Computed values

Compound & Space group & Case & observed & Method & Result \\
\hline
InAl$_7$N$_8$ & P$\bar{3}$m1 & - & - & r2SCAN meta-GGA & mass density 4.782 g/cm³; mean nearest-neighbour (NN) spacing 2.030 angstrom; lattice constant a 5.792 angstrom; lattice parameter c 4.969 angstrom; average distance from the N site to its 6 nearest neighbors 2.085 angstrom \\
V4FeO4 & I4/m & - & - & r2SCAN meta-GGA & mass density 5.792 g/cm³; mean nearest-neighbour (NN) spacing 2.048 angstrom; lattice constant a 8.205 angstrom; lattice parameter c 2.756 angstrom; average distance from the O site to its 6 nearest neighbors 2.145 angstrom \\
MnCu$_4$Si$_2$S$_7$ & C2 & - & - & PBE0-1/3 & net magnetic moment μ 0.36 μB/atom \\
Al$_8$Cu & I4/mmm & - & - & HSEsol & theoretical bandgap energy 0.00 eV \\
C$_{18}$H$_{10}$Cl$_2$O$_2$S$_2$ & P$\bar{1}$ & - & volume = 11.20 Å³/atom (130 K, diffraction) & r2SCAN+D3(BJ) & atomic volume 11.0 Å³/atom \\
Pt$_5$CrP & P4/mmm & FM ordering & - & PBEsol+SOC & net magnetic moment μ 0.46 μB/atom \\
In5AlP5Bi & P3m1 & - & - & GFN1-xTB (tight binding) & elastic modulus C$_{44}$ 17.01 GPa; Poisson's ratio ν$_H$ in the Hill approximation 0.342; longitudinal wave velocity of the polycrystalline aggregate 4.259 km/s; shear sound speed (polycrystalline) 2.085 km/s; θ$_D$ from elastic constants 230.6 K \\
CrZr$_4$S$_4$ & I4/m & - & - & optPBE-vdW & electronic density of states near the Fermi level (within about 0.2 eV) 0.438 states/eV per atom \\